When the (111) surface of Sr2IrTaO6 (C2/m, no. 12) is calculated with r2SCAN meta-GGA, the surface energy is 1.7 J/m2. We ran r2SCAN+U on ZnMo2O4 (Fd-3m, no. 227) and found that its bulk modulus is 169 GPa. We ran r2SCAN, against HSE06's band edges on the point defect Sb_Ta in Ca2AgTaO6 (P21/m, no. 11) and found that its defect's donor level, below the conduction-band bottom is 1.51 eV and its defect's deepest level, from the nearer band edge is 0.17 eV. We ran r2SCAN+rVV10 on the (211) surface of Ga4SnSb2S (I-42m, no. 121) and found that its surface energy is 0.7 J/m2. When BaCuSn3 (I4mm, no. 107) is calculated with r2SCAN+rVV10, at 300 K with vibrations, the volume at 300 K with vibrations by r2SCAN is 26.84 Å³ per atom. When NaAu2Sb2 (C2/m, no. 12) is calculated with r2SCAN+rVV10, the shear modulus is 17 GPa and the Young's modulus is 46 GPa. When Sc4Bi3 (I-43d, no. 220) is calculated with r2SCAN+rVV10, the density is 7.68 g/cm³, the energy above competing phases is 16 meV/atom, the cohesive energy is 4.27 eV/atom and the states at Fermi level is 0.33 per eV per atom. We ran r2SCAN+rVV10 on Ba3AlO5 (I4/mcm, no. 140) and found that its volume is 17 Å³/atom. We ran r2SCAN meta-GGA on GdMg2Ir (Cmcm) and found that its energy of formation is -0.5 eV/atom. We ran HSE06 hybrid DFT on Ba2U2O7 (Imma, no. 74) (remark: the magnetic order is undecided) and found that its largest atomic moment is 0.88 μB, its magnetisation is 0.00 T and its lead of parallel spins over the best other order is -2 meV per magnetic atom. When CoAsS (Pca21) is measured, the volume is 14.51 Å³/atom (diffraction). When cobaltite (CoAsS) is calculated with r2SCAN+rVV10, the volume is 14 Å³/atom. When monoclinic wolframite ScNbO4 is calculated with first-order quasi-harmonic phonons in HSE06 (with r2SCAN's k-mesh correction), the volume at 300 K with vibrations by HSE06 is 11.66 Å³ per atom and the share of the positive part of the expansion at 300 K that modes with a negative Grüneisen parameter cancel, by HSE06 is 5 %. When Sr2CdP2 (Cmc21, no. 36) is calculated with HSE06 hybrid DFT, the computed least direct gap is 1.66 eV. When the (0001) surface of BiPt2Te3 (P-3m1, no. 164) is calculated with r2SCAN meta-GGA, the adsorption energy of OH by r2SCAN is 0.43 eV, the adsorption energy of OOH by r2SCAN is 3.84 eV and the adsorption energy of OH less that of OOH by r2SCAN is -3.412 eV. When MnFe2Ga3 (P4/mmm, no. 123) is calculated with r2SCAN meta-GGA, the largest atomic moment is 3.24 μB, the magnetisation is 0.00 T, the size of the spin polarisation at Fermi level is 0.00 % and the lead of parallel spins over the best other order is -96 meV per magnetic atom. Experiment gives MgSiP2 (I-42d) a volume of 20.65 Å³/atom (diffraction). When chalcopyrite MgSiP2 is calculated with r2SCAN+rVV10, the volume is 21 Å³/atom.